Computed values

[PBEsol] paraelectric CsH2PO4: lattice parameter a = 4.891 angstrom, lattice constant b = 6.271 angstrom, c-axis lattice parameter = 8.060 angstrom, unit cell parameter beta = 110.49 deg; vs lab value: a = 7.899, b = 6.325, c = 4.89 Å (200 K, experimental value quoted from Frazer et al., on the paper's own axes)
[vdW-DF3-opt2] TaCl4 (C2/m): lattice parameter a = 11.668 angstrom, lattice constant b = 6.756 angstrom, c-axis lattice parameter = 8.155 angstrom, unit cell parameter beta = 131.85 deg; vs lab value: a = 11.898, b = 6.775, c = 8.145 Å (diffraction cell quoted from ICSD 402406, on the paper's own axes)
[LDA] iridarsenite (IrAs2) (P2_1/c): lattice parameter a = 6.024 angstrom, lattice constant b = 6.041 angstrom, c-axis lattice parameter = 6.135 angstrom, unit cell parameter beta = 113.14 deg; vs lab value: a = 6.055, b = 6.072, c = 6.159 Å (powder, on the paper's own axes)
[RPBE] BiCuOSe (P4/nmm): sound velocity, longitudinal = 3.45 km/s, shear-wave speed = 1.70 km/s, Debye temperature θ_D = 212 K; vs lab value: longitudinal speed of sound 3290 m/s, or 3.29 km/s, transverse speed of sound 1.9 km/s (polycrystal, 295 K, ultrasonic pulse-echo), Debye temperature 243 K (from elastic constants)